DFT-PBEsol run on AlB2-type MgB₂ in P6/mmm, hexagonal, +1.6% uniaxial deformation along [0001], cell otherwise fixed finished: D(E) averaged from about 0.2 eV below to about 0.2 eV above EF = 0.234 states/eV per atom, average band velocity magnitude at EF = 8.387 10⁵ m/s, orientationally averaged unscreened plasma frequency = 7.052 eV, Drude plasma frequency for light polarized in the basal plane = 7.278 eV, c-axis Drude plasma frequency = 6.576 eV, direction-averaged ρλ = 9.068 10⁻¹⁶ Ω m² [lab value: MgB2 (P6/mmm): plasma energy 6.3 eV (roughly, along c, from the spectral weight below 1.7 eV, at room temperature, by ellipsometry and reflectivity, on a single crystal); unstrained MgB2 (P6/mmm): plasma energy 6.3 eV (in the basal plane, 295 K, ellipsometry and reflectivity)]
DFT-PBEsol run on rock-salt ScP in Fm3̄m, cubic, P = 16 GPa finished: D(E) averaged from about 0.2 eV below to about 0.2 eV above EF = 0.135 states/eV per atom, orientationally averaged unscreened plasma frequency = 3.772 eV, direction-averaged ρλ = 27.80 10⁻¹⁶ Ω m²
DFT-r2SCAN run on B2 AlIr in Pm3̄m, cubic (remark: doubtful) finished: D(E) averaged from about 0.2 eV below to about 0.2 eV above EF = 0.232 states/eV per atom
DFT (LDA) run on Au finished: D(E) averaged from about 0.2 eV below to about 0.2 eV above EF = 0.280 states/eV per atom, average band velocity magnitude at EF = 13.46 10⁵ m/s, orientationally averaged unscreened plasma frequency = 9.044 eV, direction-averaged ρλ = 8.228 10⁻¹⁶ Ω m² [lab value: plasma energy 9.01 eV (unscreened Drude value)]
DFT-r2SCAN run on cubic TaC, biaxially strained by +1.6% in the (001) plane, cell otherwise fixed finished: D(E) averaged from about 0.2 eV below to about 0.2 eV above EF = 0.315 states/eV per atom, average band velocity magnitude at EF = 9.725 10⁵ m/s, orientationally averaged unscreened plasma frequency = 8.250 eV, Drude plasma frequency for light polarized in the basal plane = 8.225 eV, c-axis Drude plasma frequency = 8.300 eV, direction-averaged ρλ = 7.144 10⁻¹⁶ Ω m² [lab value: unstrained TaC (Fm-3m): plasma energy 7.9 eV (fit to optical phase data)]
DFT-PBE run on TaTiCN in P4/mmm, tetragonal, lattice parameters set to TiHfCN values finished: D(E) averaged from about 0.2 eV below to about 0.2 eV above EF = 0.382 states/eV per atom, average band velocity magnitude at EF = 7.332 10⁵ m/s
DFT-r2SCAN run on NbTaN₂ in P6̄m2, hexagonal finished: D(E) averaged from about 0.2 eV below to about 0.2 eV above EF = 0.046 states/eV per atom, VRH shear modulus G = 244.2 GPa, Young's modulus (Voigt–Reuss–Hill average) = 593.1 GPa, elastic constant C11 = 642.7 GPa, elastic constant C12 = 211.9 GPa, elastic constant C13 = 143.6 GPa
DFT-PBEsol run on AlB2-type YB₂, biaxially strained by -3.6% in the (0001) plane, cell otherwise fixed finished: D(E) averaged from about 0.2 eV below to about 0.2 eV above EF = 0.382 states/eV per atom, average band velocity magnitude at EF = 5.639 10⁵ m/s, orientationally averaged unscreened plasma frequency = 5.640 eV, Drude plasma frequency for light polarized in the basal plane = 5.984 eV, c-axis Drude plasma frequency = 4.881 eV, direction-averaged ρλ = 9.911 10⁻¹⁶ Ω m²
DFT-PBEsol run on fcc Ir in Fm-3m, -3% biaxial strain in the (001) plane finished: D(E) averaged from about 0.2 eV below to about 0.2 eV above EF = 0.859 states/eV per atom, average band velocity magnitude at EF = 8.352 10⁵ m/s, orientationally averaged unscreened plasma frequency = 11.16 eV, Drude plasma frequency for light polarized in the basal plane = 11.01 eV, c-axis Drude plasma frequency = 11.45 eV, direction-averaged ρλ = 3.558 10⁻¹⁶ Ω m² [lab value: Ir (Fm-3m): product of resistivity and mean free path 3.8 10⁻¹⁶ Ω m² (film, 295 K, by Fuchs' model, Fuchs-Sondheimer fit of resistivity against thickness)]
SCAN run on NiMoRu₂ in P6̄m2, hexagonal finished: D(E) averaged from about 0.2 eV below to about 0.2 eV above EF = 1.211 states/eV per atom, average band velocity magnitude at EF = 3.310 10⁵ m/s
rVV10 run on γ-CuTi-type AgZr, uniaxially strained by +3.6% along [110] finished: D(E) averaged from about 0.2 eV below to about 0.2 eV above EF = 0.600 states/eV per atom, average band velocity magnitude at EF = 4.393 10⁵ m/s, total energy per atom referenced to zero strain = 10.27 meV/atom, uniaxial stress (tension positive) = 4.438 GPa
DFT (LDA) run on Mo₂TiNb in Fm3̄m, cubic finished: D(E) averaged from about 0.2 eV below to about 0.2 eV above EF = 1.022 states/eV per atom, average band velocity magnitude at EF = 5.316 10⁵ m/s
DFT-PBE run on CdTi₂ in I4/mmm, tetragonal finished: D(E) averaged from about 0.2 eV below to about 0.2 eV above EF = 0.653 states/eV per atom, average band velocity magnitude at EF = 2.705 10⁵ m/s, orientationally averaged unscreened plasma frequency = 3.133 eV, Drude plasma frequency for light polarized in the basal plane = 3.225 eV, c-axis Drude plasma frequency = 2.941 eV, direction-averaged ρλ = 18.22 10⁻¹⁶ Ω m²
DFT-r2SCAN run on L10 CuAu in P4/mmm, tetragonal, +1.5% biaxial strain parallel to (001) finished: D(E) averaged from about 0.2 eV below to about 0.2 eV above EF = 0.289 states/eV per atom, average band velocity magnitude at EF = 12.09 10⁵ m/s, orientationally averaged unscreened plasma frequency = 8.998 eV, Drude plasma frequency for light polarized in the basal plane = 9.171 eV, c-axis Drude plasma frequency = 8.640 eV, direction-averaged ρλ = 7.710 10⁻¹⁶ Ω m²
DFT-PBEsol run on hcp Cd, biaxially strained by +1.5% in the (101̄0) plane, cell otherwise fixed (remark: doubtful) finished: D(E) averaged from about 0.2 eV below to about 0.2 eV above EF = 0.243 states/eV per atom, total energy per atom referenced to zero strain = 3.956 meV/atom
TPSS run on OsS₂ in P4₂/mnm, tetragonal finished: D(E) averaged from about 0.2 eV below to about 0.2 eV above EF = 0.274 states/eV per atom